Calculated properties

## Cu₂K₂S₄Th in C2/m, ε_biax = +0.5% in the (100) plane
r2SCAN results
ΔE vs. the undeformed cell: 0.306 meV atom⁻¹
⟨σ_∥⟩ (tension positive): 0.417 GPa

## Al₄NP₃ in Cm
PBEsol results
remark: doubtful
average electron effective mass: 0.39 m_e

## Al₂Se₄Zn in I-42m, +2% biaxial (110) strain at constant perpendicular cell length
HSE06 results
lowest q = 0 optical phonon frequency ν_opt (minus sign if imaginary): 91.21 cm⁻¹

## FeNaS₃ in R-3, ε_biax = +2% in the (0001) plane
r2SCAN results
ΔE vs. the undeformed cell: 6.504 meV atom⁻¹
⟨σ_∥⟩ (tension positive): 2.627 GPa

## GeIrTa in F-43m
PBEsol on HSE06 bands+SOC results
one-third of the trace of the electron mobility tensor at room temperature: 527.2 cm²/Vs
isotropically averaged hole mobility (T = 300 K): 107.8 cm²/Vs

## ordered MgSn₀.₅Ge₀.₅N₂ in Pmn2₁
r2SCAN results
a-axis length: 6.532 angstrom
b-axis length: 5.856 angstrom
c-axis lattice parameter: 5.329 angstrom
density ρ: 4.822 g/cm3
average nearest-neighbor distance: 1.939 angstrom

## AlCaH₆Na in F-43m
r2SCAN results
remark: without LO-TO splitting
highest Γ-point phonon frequency: 1621 cm⁻¹

## Ag₂PbTe₄Zn in I-4
LDA results
remark: without LO-TO splitting
highest Γ-point phonon frequency: 183 cm⁻¹

## α-Ge₃N₄, +3.6% biaxial (11-20) strain at constant perpendicular cell length
r2SCAN results
remark: without LO-TO splitting
highest Γ-point phonon frequency: 827 cm⁻¹
measured: unstrained Ge3N4 (Fd-3m): highest zone-centre phonon 856 cm⁻¹ (powder, Raman spectroscopy)

## BiSbTe₅ in Cm, [010] axis strained uniaxially by -2%
HSE06+D3(BJ) results
computed minimum direct band gap: 0.961 eV

## Mo3Cr in Immm, +2% biaxial strain in the (001) plane, other dimensions held
r²SCAN+rVV10 results
electronic density of states near the Fermi level (within about 0.2 eV): 0.630 states/eV per atom
mean magnitude of the group velocity on the Fermi surface: 6.160 10⁵ m/s

## BaIrGe in P4/nmm, +3% biaxial strain in the (001) plane
PBEsol results
remark: doubtful
ΔE vs. the undeformed cell: 13.98 meV atom⁻¹

## Ca3AlGa2Si2NbO14 in C2, +0.5% uniaxial strain along [100]
r²SCAN+D3(BJ)-ATM results
mean high-frequency relative permittivity: 3.286
orientationally averaged refractive index in the long-wavelength limit: 1.813

## BiIn₂LaTe₄ in P2/m
r²SCAN+SOC results
V/N: 36 Å^3/atom

## AlMg₃Sc₃Zn₂ in P-62m
PBEsol results
lowest q = 0 optical phonon frequency ν_opt (minus sign if imaginary): 99.05 cm⁻¹

## SnPb3F4Br4 in Cm, +0.8% uniaxial strain along [010]
HSE06 results
computed band-gap energy: 3.3 eV

## HgPbTeSe in Pmm2
PET-OMat-S (machine-learned potential) results
E_mix (ref. HgPbSe₂ and HgPbTe₂, both P-4m2): -1.595 meV atom⁻¹

## AgAlMg₂Te₄ in I-42m
PBEsol results
static ε_r: 9

## Al₃NbTa₂Ti₃W₃ in Imm2
r2SCAN results
E_mix (ref. TiNbWAl and TiTaWAl, both F-43m): -0.134 meV atom⁻¹

## CoCu₂ in C2/m
PET-OMat-S (machine-learned potential) results
lowest q = 0 optical phonon frequency ν_opt (minus sign if imaginary): 141.8 cm⁻¹

## Ge₂Si₄Ti₂V in C222
PBEsol results
electronic density of states near the Fermi level (within about 0.2 eV): 0.351 states/eV per atom
modulus of rigidity (Hill average): 128.9 GPa
Young's modulus E in the Hill approximation: 302.5 GPa
VRH Poisson's ratio: 0.173
polycrystalline P-wave velocity: 7.794 km/s
isotropic aggregate V_S: 4.900 km/s

## LuSeF in P-6m2
r2SCAN results
density ρ: 8.722 g/cm3
average nearest-neighbor distance: 2.502 angstrom
a-axis length: 3.908 angstrom
c-axis lattice parameter: 3.928 angstrom
shortest Lu–X distance (X any atom): 2.256 angstrom

## AgK₃O₂Rb₂Te in Pmm2, ε_biax = +3% in the (100) plane
HSE06 results
computed minimum direct band gap: 2.529 eV

## GeSSe in P2₁/c
rVV10 results
V/N: 26 Å^3/atom

## TaNbN2 in P-62m
PET-OMAD-S (machine-learned potential) results
bulk elastic modulus: 308 GPa

## BaLu₄O₈Pb in Amm2
PBEsol results
formation energy: -3.1 eV atom⁻¹

## Te₂V in P-3m1, +2.4% shear deformation between [1-100] and [0001]
rVV10 results
average nearest-neighbor distance: 2.739 angstrom
shortest Te–neighbor distance in the first coordination shell: 2.739 angstrom
distance from Te to its farthest first-shell neighbor: 2.746 angstrom

## BaLi₂Se₂SnTe₂ in Fmm2
PET-OMat-S (machine-learned potential) results
bulk elastic modulus: 25 GPa

## ordered LiTlS₀.₅TeSe₀.₅ in C2
PBEsol results
bulk elastic modulus: 29 GPa

## F₄OSe₃Y₄ in I4mm
PBEsol results
remark: doubtful: the cell and its end members may not have kept one structure
E_mix (ref. YOF and YSeF, both P4/nmm): 115.2 meV atom⁻¹

## CCrN₂Nb₂ in Immm, ε_biax = -1.5% in the (010) plane
r2SCAN results
remark: doubtful
ΔE vs. the undeformed cell: 9.391 meV atom⁻¹

## B₃Ti in C2/m
PBEsol results
λ_ep: 0.266
300 K electron mean free path: 15.53 nm